When trigonal C2HfSi (space group P3m1) (uniaxial [1-100] strain of +3%) is calculated with PBEsol, the average volume per atom is 13.2 Å³/atom.
When Al (space group Fm-3m) is calculated with PET-OMat-S (machine-learned potential), the average volume per atom is 16.4 Å³/atom. In experiments on Al (Fm-3m), the volume is 16.60 Å³/atom (diffraction).
We ran PBEsol on cubic PtRu2W (space group Fm-3m) and found that its average volume per atom is 14.5 Å³/atom.
When hexagonal AuO2Sc (space group P63/mmc) is calculated with AM05, the average volume per atom is 13.6 Å³/atom.
We ran PET-OMAD-S+D3(BJ) (machine-learned potential) on ZnO (space group F-43m) and found that its average volume per atom is 11.6 Å³/atom. Experimentally, ZnO (P63mc) has a volume of 11.80 Å³/atom (diffraction).
We ran PBE+D3(BJ) on B2 AgMg (space group Pm-3m) and found that its average volume per atom is 17.5 Å³/atom. Experiment gives AgMg (Pm-3m) a volume of 18.00 Å³/atom (diffraction).
We ran PBE on NbAs (space group I41md) (at 2.5 GPa) and found that its average volume per atom is 17.4 Å³/atom. When NbAs (I41md) at ambient pressure is measured, the volume is 17.39 Å³/atom (diffraction).
When tetragonal MgO2Sr (space group P4/mmm) is calculated with r2SCAN, the average volume per atom is 14.0 Å³/atom.
When cubic NSc4Se3 (space group Pm-3m) is calculated with PBE, the average volume per atom is 18.4 Å³/atom.
We ran PBEsol on 3R-CuLaO2 (under an applied pressure of 16 GPa) and found that its average volume per atom is 15.8 Å³/atom. Experimentally, CuLaO2 (R-3m) at ambient pressure has a volume of 18.10 Å³/atom (diffraction).
We ran PBEsol on rhombohedral C2TaTiV (space group R3m) and found that its average volume per atom is 11.3 Å³/atom.
When tetragonal Al2AsSb (space group P-4m2) (uniaxial [001] strain of -2.4%) is calculated with PBEsol, the average volume per atom is 25.8 Å³/atom.
When zinc-blende BeSe (space group F-43m) is calculated with LDA, the average volume per atom is 16.5 Å³/atom.
We ran PET-OMat-S (machine-learned potential) on L12 TiZn3 and found that its average volume per atom is 15.1 Å³/atom. As measured, it has a volume of 15.20 Å³/atom (diffraction).
We ran PBEsol on face-centered cubic Pt and found that its average volume per atom is 15.0 Å³/atom. In the lab, it shows a volume of 15.09 Å³/atom (diffraction).
We ran PET-OMat-S (machine-learned potential) on layered LiO2Rh (uniaxial [11-20] strain of +1.6%) and found that its average volume per atom is 9.7 Å³/atom.
When CuAu-I-type AsGa2Sb is calculated with PBEsol, the average volume per atom is 25.6 Å³/atom.
We ran r2SCAN+D3(BJ) on 2H-S2Sn (under an applied pressure of 0.5 GPa) and found that its average volume per atom is 22.5 Å³/atom.
We ran PBEsol on Zn3NSb (space group Pm-3m) and found that its average volume per atom is 15.1 Å³/atom.
We ran PET-OMAD-S (machine-learned potential) on calcite CCaO3 (space group R-3c) (uniaxial [0001] strain of -1.5%) and found that its average volume per atom is 12.1 Å³/atom. In experiments on unstrained CCaO3 (R-3c), the volume is 12.27 Å³/atom (diffraction).
We ran PBEsol on trigonal C2TaV (space group P-3m1) and found that its average volume per atom is 10.4 Å³/atom.
We ran r2SCAN on body-centered cubic Mo and found that its average volume per atom is 15.6 Å³/atom. Experiment gives it a volume of 15.58 Å³/atom (diffraction).
We ran Vashishta (force field) on β-cristobalite O2Si (space group I-42d) (uniaxial [001] strain of +1%) and found that its average volume per atom is 14.5 Å³/atom. When unstrained O2Si (P3221) is measured, the volume is 12.58 Å³/atom (298 K, diffraction).
We ran WC on tetragonal GeSi2Sn (space group P-4m2) ((001) in-plane biaxial strain of -1%) and found that its average volume per atom is 24.3 Å³/atom.
We ran r2SCAN on hexagonal HfN2Zr (space group P-6m2) and found that its average volume per atom is 11.8 Å³/atom.
When tetragonal B2GaN2P (space group I-4m2) ((001) in-plane biaxial strain of +2.4%) is calculated with LDA, the average volume per atom is 9.7 Å³/atom.
When B2 RuSc (space group Pm-3m) ((001) in-plane biaxial strain of -1%) is calculated with PET-MAD-S 1.6 (machine-learned potential), the average volume per atom is 16.1 Å³/atom. As measured, unstrained RuSc (Pm-3m) has a volume of 16.43 Å³/atom (diffraction).
We ran PBEsol on cubic perovskite CaF3Na and found that its average volume per atom is 16.7 Å³/atom.
When rock-salt LiCl (space group Fm-3m) (at 4 GPa) is calculated with PBE, the average volume per atom is 15.4 Å³/atom. Experimentally, LiCl (Fm-3m) at ambient pressure has a volume of 17.00 Å³/atom (diffraction).
When hexagonal BP (space group P63/mmc) is calculated with MS2, the average volume per atom is 10.1 Å³/atom. Experimentally, BP (F-43m) has a volume of 11.77 Å³/atom (diffraction).
We ran SCAN on trigonal Cd2MgSe3 (space group P3m1) and found that its average volume per atom is 27.8 Å³/atom.
We ran SevenNet-0 (machine-learned potential) on CrB-type NbB (space group Cmcm) (+0.5% uniaxial strain along [010]) and found that its average volume per atom is 11.6 Å³/atom. In the lab, unstrained NbB (Cmcm) shows a volume of 11.39 Å³/atom (diffraction).